Simulation summary

- AlMoTiC (space group P-6m2), at 8 GPa: DFT (PBEsol) cell length a 2.965 angstrom, lattice parameter c 13.30 angstrom, crystallographic density D<sub>x</sub> 5.996 g/cm^3, mean nearest-neighbour distance 2.238 angstrom, average of the 3 shortest interatomic distances from the Mo site 2.087 angstrom
- V<sub>2</sub>ScYSi<sub>4</sub>S<sub>4</sub> (space group I4mm), (001) in-plane biaxial strain of +1.6%: r2SCAN meta-GGA cell length a 5.007 angstrom, lattice parameter c 15.73 angstrom, crystallographic density D<sub>x</sub> 4.011 g/cm^3, mean nearest-neighbour distance 2.576 angstrom, minimum distance from Si to its nearest neighbors 2.489 angstrom, longest Si–neighbour distance in the first coordination sphere 2.631 angstrom
- SnHfSeS<sub>3</sub>, sheet: DFT (PBEsol) cell length a 7.253 angstrom, unit-cell parameter b 12.80 angstrom, mean nearest-neighbour distance 2.564 angstrom, thickness between the outermost atoms 3.293 angstrom, minimum distance from Se to its nearest neighbors 2.659 angstrom, longest Se–neighbour distance in the first coordination sphere 2.720 angstrom
- Si<sub>3</sub>C<sub>2</sub> (space group Imm2), at 15 GPa: DFT (PBE) cell length a 2.754 angstrom, unit-cell parameter b 2.781 angstrom, lattice parameter c 28.72 angstrom, crystallographic density D<sub>x</sub> 3.270 g/cm^3, mean nearest-neighbour distance 1.924 angstrom, minimum distance from Si to its nearest neighbors 1.791 angstrom
- Mo<sub>2</sub>WTiSe<sub>6</sub>Te<sub>2</sub> (space group Cm), (100) in-plane biaxial strain of -0.5%: PBE+D3(BJ) cell length a 26.59 angstrom, unit-cell parameter b 3.320 angstrom, lattice parameter c 5.821 angstrom, crystallographic density D<sub>x</sub> 7.633 g/cm^3, mean nearest-neighbour distance 2.557 angstrom, minimum distance from W to its nearest neighbors 2.528 angstrom
- SnZnLa (space group Ima2): DFT (PBEsol) cell length a 4.693 angstrom, unit-cell parameter b 8.022 angstrom, lattice parameter c 7.985 angstrom, crystallographic density D<sub>x</sub> 7.136 g/cm^3, mean nearest-neighbour distance 2.806 angstrom, minimum distance from Zn to its nearest neighbors 2.544 angstrom
- ReMoW<sub>2</sub>S<sub>8</sub> (space group P3m1), at 8 GPa: PBE+D3(BJ) cell length a 3.079 angstrom, lattice parameter c 22.77 angstrom, crystallographic density D<sub>x</sub> 8.052 g/cm^3, mean nearest-neighbour distance 2.381 angstrom, minimum distance from Mo to its nearest neighbors 2.374 angstrom, longest Mo–neighbour distance in the first coordination sphere 2.377 angstrom
- Cr8PdSi2Sb4 (space group I-42m): DFT (PBE) cell length a 9.774 angstrom, lattice parameter c 4.793 angstrom
- PtSnSe<sub>4</sub> (space group P2/m): r2SCAN+D3(BJ) cell length a 5.758 angstrom, unit-cell parameter b 3.781 angstrom, lattice parameter c 6.517 angstrom, crystallographic density D<sub>x</sub> 7.370 g/cm^3, mean nearest-neighbour distance 2.552 angstrom, conventional-cell β 91.19 degrees
- ZrGeO<sub>4</sub> (space group P-4m2), at 12 GPa: DFT (PBEsol) cell length a 3.384 angstrom, lattice parameter c 5.199 angstrom, crystallographic density D<sub>x</sub> 6.354 g/cm^3, mean nearest-neighbour distance 1.934 angstrom, minimum distance from Ge to its nearest neighbors 1.899 angstrom, longest Ge–neighbour distance in the first coordination sphere 1.899 angstrom
- NiFeVSi (space group I-4m2): DFT (PBE) cell length a 4.082 angstrom, lattice parameter c 5.519 angstrom, crystallographic density D<sub>x</sub> 6.990 g/cm^3, mean nearest-neighbour distance 2.464 angstrom, minimum distance from V to its nearest neighbors 2.464 angstrom, longest V–neighbour distance in the first coordination sphere 2.886 angstrom
- double perovskite MoNiBa<sub>2</sub>O<sub>6</sub> (space group Fm-3m), at 4.5 GPa: DFT (PBE) cell length a 8.030 angstrom, crystallographic density D<sub>x</sub> 6.739 g/cm^3, mean nearest-neighbour distance 2.129 angstrom, average of the 6 shortest interatomic distances from the Ni site 2.082 angstrom; vs expt.: MoNiBa2O6 (Fm-3m) at ambient pressure: a = 8.041 Å (295 K, neutron powder diffraction)
- NbTaO<sub>5</sub> (space group I4mm): DFT (PBEsol) cell length a 5.234 angstrom, lattice parameter c 9.599 angstrom, crystallographic density D<sub>x</sub> 4.468 g/cm^3, mean nearest-neighbour distance 1.903 angstrom
- ordered Ge<sub>1.5</sub>Si<sub>1.5</sub>N<sub>4</sub> (space group C2), (010) in-plane biaxial strain of -1%: DFT (PBE) cell length a 9.339 angstrom, unit-cell parameter b 6.757 angstrom, lattice parameter c 6.554 angstrom, crystallographic density D<sub>x</sub> 4.659 g/cm^3, mean nearest-neighbour distance 1.767 angstrom, minimum distance from Si to its nearest neighbors 1.733 angstrom
- GeSiAs2Cl2 (space group C2), +2.25% biaxial strain in the (001) plane: PBE+D3(BJ) cell length a 7.992 angstrom, unit-cell parameter b 11.29 angstrom, lattice parameter c 5.152 angstrom, crystallographic density D<sub>x</sub> 2.964 g/cm^3, mean nearest-neighbour distance 2.180 angstrom, minimum distance from Cl to its nearest neighbors 2.093 angstrom
- NiKBO<sub>3</sub> (space group P2<sub>1</sub>2<sub>1</sub>2<sub>1</sub>): PBE+U cell length a 6.869 angstrom, unit-cell parameter b 6.879 angstrom, lattice parameter c 6.883 angstrom